Calculated properties

Q: What does rSCAN give for a sheet of ε-indium monoselenide (P-6m2, hexagonal) (2L)?
A: The EA is 4.57 eV.
When InSe (layered, R3m) is measured, the electron affinity is 4.45 eV (few layers).

Q: What does DFT (PBEsol) give for the (100) SnSi2Ge3 surface (I-4m2, tetragonal) (4.0-Å-thick slab passivated with hydrogen)?
A: The EA is 3.28 eV.

Q: What does DFT (PBEsol) give for the (001) surface of rutile-type ZrO2 (P42/mnm) (6.5 Å film)?
A: The EA is 2.52 eV.
Measurements on ZrO2 (phase not stated) find an electron affinity of 2.5 eV.

Q: What does HSE06@PBE give for the (11-20) AlYO3 surface (P3m1, trigonal) (9.9 Å slab)?
A: The EA is 2.17 eV.

Task: estimate the DFT (PBEsol) result for the (11-20) Ga2NP surface (R3m, rhombohedral) (7.0 Å slab).
Answer: EA 4.30 eV

Task: estimate the HSE06@PBE result for the (110) surface of pyrite-type ZnSe2 (Pa-3) (9.0 Å film).
Answer: EA 4.07 eV

Task: estimate the SCAN result for the (110) cubic boron phosphide surface (6.4 Å slab).
Answer: EA 5.14 eV

Task: estimate the DFT (PBEsol) result for the (111) surface of CaF2 (Fm-3m) (12.5 Å film).
Answer: EA 1.29 eV

Task: estimate the r2SCAN+rVV10 result for a sheet of 3R-molybdenum diselenide (3L) (remark: doubtful).
Answer: EA 4.20 eV

Task: estimate the HSE06@PBE result for the (11-20) lanthanum oxyselenide surface (P-3m1, trigonal) (6.1 Å slab).
Answer: EA 1.50 eV

Task: estimate the LAK result for the (11-20) surface of Ga5PAs4 (R3m) (4.0 Å film).
Answer: EA 3.55 eV

Q: What does r2SCAN+rVV10 give for the (111) surface of vacancy-ordered double perovskite potassium hexabromoplatinate(IV) (12.2 Å slab)?
A: The EA is 5.03 eV.

Q: What does rev-vdW-DF2 give for a sheet of alpha-germanium monosulfide (3L)?
A: The EA is 3.75 eV.
In experiments on GeS (Pnma), the electron affinity is 4.11 eV (photoemission ionisation energy minus band gap).

Q: What does DFT (PBE) give for a Te_Se center in a sheet of germanium selenide (1 out of 18)?
A: The EA is 3.38 eV.

Q: What does vdW-DF-cx give for the (100) t-hafnium oxide surface (3.6 Å slab)?
A: The EA is 2.13 eV.
Experimentally, HfO2 (phase not stated) has an electron affinity of 2.5 eV.

Q: What does r2SCAN+D3(BJ) give for a sheet of Bi2Te3 (R-3m) (3 layers)?
A: The EA is 4.39 eV.
In the lab, Bi2Te3 (R-3m) shows an electron affinity of 5.2 eV.